Computed values

According to r²SCAN+rVV10, a C atom (bonded to 2 H, N and C; one of 2 alike) of intact adsorbed SiH3(NEt2) on bare NiAl(110) (coverage 1.08 per nm²) has an internuclear distance of the carbon-hydrogen bond of 1.09 Å, an internuclear distance of the carbon-nitrogen bond of 1.49 Å, an internuclear distance of the carbon-carbon bond of 1.52 Å and a vertical distance above the highest heavy atom of the adsorbate-free surface of 3.0 Å. At the optB88-vdW//rev-vdW-DF2 level, the (301) face of tetragonal Pt2Si (I4/mmm) (outer planes as cut: Si/Pt/Pt/Si at depths of 0.0/0.3/1.0/1.3 Å, axes: 4.0 × 4.0 × 6.0 Å) (remark: not checked against measurements) shows a workfunction of 5.21 eV. When Pt2Si (I4/mmm) is measured, the work function is 5.17 eV (photoemission in ultrahigh vacuum). At the HSE06-D3(BJ)//r²SCAN+rVV10 level, MoOF4 adsorbed on a full inhibitor layer of acetylacetone (enol) (bound by Hacac + NH2* → C5H7O2* + NH3; 3.4 per nm²) on amorphous Si3N4, surface groups: 4.3 NH2/nm² + 4.3 NH/nm² (cell footprint 1.16 nm²) (remark: not checked against measurements; one patch of a glass that a learned potential made; the slab has a lower form) shows an energy of molecular adsorption, with negative values meaning bound of -1.23 eV. According to r²SCAN ΔSCF on r²SCAN+rVV10 geometries, a Mo atom (in Cl3MoO; bonded to O and 3 Cl, and to 2 O of the surface) of reacted MoOCl4 (split into Cl3MoO (on Mo and O) and Cl (on Mo)) on Mo(110), with half a layer of O in threefold hollows (2×1) (coverage 0.89 per nm²) (remark: not checked against measurements; other products may be lower; less sure for a transition metal in a compound) has a Mo 3d5/2 binding energy plus the adsorbate-free surface's work function, minus the 3d5/2 binding energy of Mo bonded to O and 4 Cl in gas-phase MoOCl4 of -5.54 eV, an initial-state part of the Mo 3d5/2 shift (relative to Mo bonded to O and 4 Cl in gaseous MoOCl4, after adding the adsorbate-free surface's work function) of -2.32 eV and a final-state (screening) part of the Mo 3d5/2 shift (relative to Mo bonded to O and 4 Cl in gaseous MoOCl4, after adding the adsorbate-free surface's work function) of -3.22 eV. According to LAK on r²SCAN geometries, an O atom (bonded to 1 In and 3 Zn; 3.28 Å from the defect) at an O vacancy holding two H (charge +2; as one H on metal and a hydroxyl; the missing O was bonded to 2 In and 1 Ga; nearest metals Ga at 1.8 Å, In at 2.4 Å, Zn at 2.9 Å, In at 3.0 Å and In at 3.7 Å) in melt-quenched amorphous InGaZnO4 (quench rate 270 K/ps) (remark: such values missed their lab check; a learned potential made the glass) has a C_Q (e²qQ/h) of ¹⁷O of -2.77 MHz. At the r²SCAN on r²SCAN+rVV10 geometries level, a surface Si atom (bonded to 4 O, and to N of the adsorbate; 1.4 Å below the adsorbate-free surface's top heavy atom) beside intact adsorbed SiH3(NiPr2) on dried amorphous SiO2 substrate with exposed, strained silicon sites and 1.4 × 10¹⁴ free OH groups per cm² (adsorbed at an areal density of 0.69/nm²) (remark: one small patch, and a learned potential made the glass; the surface is metastable, as it has a lower form; at best metastable, as a reacted form is lower) shows a Q_Bader of Si (ground state) of 3.19 e and a QTAIM charge of Si in the presence of the core hole, including the hole's charge of 3.19 e. At the ωB97M-V//ωB97X-D3(BJ) level, the gas-phase dissociative ionization e⁻ + Hf(OEt) → Hf + OEt⁺ (rearranged) + 2 e⁻ (remark: not checked against measurements; an atom's spin-orbit lowering may be too small) shows a thermodynamic threshold energy at 0 K of 11.41 eV. At the DFT-HSE06 level, Ca-Ge co-doped wurtzite GaN with 8.33% Ca and 8.33% Ge on the cation sites (single-domain, fully relaxed Ga40Ca4Ge4N48 supercell, one special quasi-random structure) (remark: the same calculation in r2SCAN+rVV10 missed its lab check) shows a d33 of 3.3 pm/V, a d31 of -1.6 pm/V, a d15 of -3.7 pm/V and a thin-film piezoelectric coefficient d33,f along c, substrate-clamped of 2.31 pm/V. According to r²SCAN+rVV10, RuCpEt(CO)2 adsorbed on hydroxylated monoclinic ZrO2(-111), with 4.5 bridging OH per nm² (molecular adsorption, coverage 0.75 nm⁻²) (remark: not checked against measurements) has an E_ads (negative for stable adsorption) of -1.01 eV. According to r²SCAN+rVV10, MgCp2 adsorbed on hydroxylated α-Al2O3(0001), with 15.3 bridging OH per nm² (molecular adsorption, coverage 0.73 nm⁻²) (remark: not checked against measurements; partly dissociated, with a bond stretched by over 18%) has an E_ads (negative for stable adsorption) of -0.80 eV. At the transition-state theory with Eckart tunneling on PBE0-D3(BJ)//ωB97X-D3(BJ) level, PtCl2(CO) + HCl → PtHCl3(CO) (gas phase, oxidative addition) (remark: the same calculation in ωB97M-V missed its lab check on rates; may be far slower at low pressure) shows a log10 of the bimolecular rate constant in cm³/(molecule·s) at 100 °C (high-pressure limit) of -14.6, a log10 of the bimolecular rate constant in cm³/(molecule·s) at 200 °C (high-pressure limit) of -14.3, a log10 of the bimolecular rate constant in cm³/(molecule·s) at 300 °C (high-pressure limit) of -14.1 and a log10 of the bimolecular rate constant in cm³/(molecule·s) at 400 °C (high-pressure limit) of -13.9. At the r²SCAN with semicore states level, a Zn atom (bonded to 4 O at 1.90 to 2.04 Å) (the higher in coupling of 2 such) in amorphous In-Ga-Zn oxide (In:Ga:Zn = 1:1:4) (defect-free, quenched sample 1) (remark: such values missed their lab check; a learned potential made the glass) shows a C_Q (e²qQ/h) of ⁶⁷Zn of 19.3 MHz.